Computed values

HSE06@PBE run on tantalum pentoxide (Ta2O5) (Pbam, No. 55) finished: theoretical smallest valence-to-conduction band gap at the same k-point = 4.827 eV; vs lab value: Ta2O5 (Amm2): band gap = 4.0 eV (powder, diffuse reflectance)
HSEsol run on HP3-silicon disulfide, fixed GeS2 cell finished: theoretical VBM–CBM gap = 4.24 eV
r²SCAN run on BaPbTi2O6 (P4/mmm, No. 123), fixed BaPbZr2O6 cell (remark: doubtful) finished: hole eff. mass (directional harmonic avg.) = 1.655 m₀
GGA-PBE run on In3GaO6 (R3, No. 146), +2.4% biaxial (0001) strain at constant perpendicular cell length finished: mean NN distance = 2.112 Å, shortest O nearest-neighbour distance = 2.029 Å, distance from oxygen to the furthest atom in its first coordination sphere = 2.355 Å